Fe7PtPd6 intermetallic in P4/mmm, #123 by DFT (PBEsol) => average volume per atom 13.3 Å^3/atom
HfSiO4 in P-4m2, #115, external pressure of 20 GPa by PET-OMAD-S (machine-learned potential) => average volume per atom 9.0 Å^3/atom [expt.: HfSiO4 (I41/amd) at ambient pressure: volume 10.73 Å³/atom (diffraction)]
indium gallium nitride (InGa3N4) in P3m1, #156 by PET-OMat-S+D3(BJ) (machine-learned potential) => average volume per atom 12.5 Å^3/atom
tungsten hafnium tin selenide (W2HfSnSe8) in C2/m, #12 by DFT (PBE) => average volume per atom 25.2 Å^3/atom
palladium nickel germanide (PdNiGe2) in Pmn21, #31, (001) biaxial strain, ε = -2.4% by DFT (PBEsol) => average volume per atom 14.3 Å^3/atom
niobium nickel silicide (NbNiSi) in F-43m, #216 by DFT (PBEsol) => average volume per atom 14.7 Å^3/atom
Ba2TiPbO6 in Amm2, +3% biaxial strain in the (001) plane by LDA+U => average volume per atom 14.4 Å^3/atom
AlGaAsP in Pmm2, #25, (010) biaxial strain, ε = +2.4% by PET-OMAD-S (machine-learned potential) => average volume per atom 22.2 Å^3/atom
half-Heusler LiAuSb, -1.5% [110] uniaxial strain by PET-MAD-S 1.6 (machine-learned potential) => average volume per atom 21.6 Å^3/atom
strontium hafnium tin oxide (Sr2HfSnO6) in P4/mmm, #123 by MACE-MPA-0 (machine-learned potential) => average volume per atom 14.0 Å^3/atom
rock-salt AlN, (111) biaxial strain, ε = +1.6% by PBE+D4 => average volume per atom 8.4 Å^3/atom [expt.: unstrained AlN (P63mc): volume 10.43 Å³/atom (diffraction)]
rubidium gold oxide (RbAuO2) in Cmcm, #63, (001) biaxial strain, ε = +1.6% by revPBE => average volume per atom 25.4 Å^3/atom [expt.: unstrained RbAuO2 (Cmcm): volume 20.89 Å³/atom (diffraction)]
tungsten germanide (WGe2) in I4/mmm, #139, (100) biaxial strain, ε = +1% by DFT (PBE) => average volume per atom 15.6 Å^3/atom
LaNaOS in P4/nmm, #129 by MACE-MPA-0 (machine-learned potential) => average volume per atom 20.0 Å^3/atom
B2 TiZn in Pm-3m, +0.8% biaxial strain in the (001) plane by DFT (PBEsol) => average volume per atom 15.0 Å^3/atom
potassium rubidium bismuth chloride (K2RbBiCl6) in Fm-3m, #225, external pressure of 3 GPa by optB88-vdW => average volume per atom 33.4 Å^3/atom
B2 NiMn in Pm-3m, #221 by SevenNet-l3i5 (machine-learned potential) => average volume per atom 12.4 Å^3/atom [expt.: volume 13.23 Å³/atom (diffraction)]
Zn2RuPt intermetallic in P4/mmm, #123, external pressure of 2 GPa by SevenNet-0 (machine-learned potential) => average volume per atom 14.3 Å^3/atom
Ca3Ga intermetallic in Fm-3m, #225 by revTPSS => average volume per atom 30.0 Å^3/atom
Ga5P2As3 in Cm, #8, +3% [100] uniaxial strain by GFN1-xTB (tight binding) => average volume per atom 23.7 Å^3/atom
AlBNP in P-6m2, #187, (0001) biaxial strain, ε = +2% by PBE+D3 => average volume per atom 15.5 Å^3/atom
SiGe in Cm, #8 by Tersoff (force field) => average volume per atom 21.3 Å^3/atom
Ca3Au8 in Im-3m, at 1.5 GPa by r2SCAN meta-GGA => average volume per atom 21.9 Å^3/atom
CoAg4 intermetallic in P-1, #2 by DFT-LDA => average volume per atom 15.0 Å^3/atom
cesium silver yttrium chloride (Cs2AgYCl6) in Fm-3m, #225 by PET-OMat-S (machine-learned potential) => average volume per atom 31.9 Å^3/atom
LiPO3 in R-3c, #167 by MACE-MPA-0 (machine-learned potential) => average volume per atom 11.2 Å^3/atom [expt.: LiPO3 (P21/c): volume 11.91 Å³/atom (diffraction)]
zirconium niobium molybdenum nitride (Zr3NbMo2N6) in Cm, #8, (010) biaxial strain, ε = +0.5% by r2SCAN meta-GGA => average volume per atom 11.6 Å^3/atom
Co2NiAl intermetallic in I4/mmm, #139 by DFT (PBEsol) => average volume per atom 10.9 Å^3/atom
cubic double perovskite Ba2CaMoO6 by PET-OMat-S (machine-learned potential) => average volume per atom 15.2 Å^3/atom [expt.: volume 14.71 Å³/atom (diffraction)]
MoTaN2 in P63/mmc by LAK => average volume per atom 10.7 Å^3/atom
NaBeAs in F-43m by PET-MAD-S 1.6 (machine-learned potential) => average volume per atom 16.4 Å^3/atom [expt.: NaBeAs (P63/mmc): volume 18.85 Å³/atom (diffraction)]
barium strontium zirconium oxide (BaSrZr2O6) in Amm2, #38 by DFT (PBEsol) => average volume per atom 14.3 Å^3/atom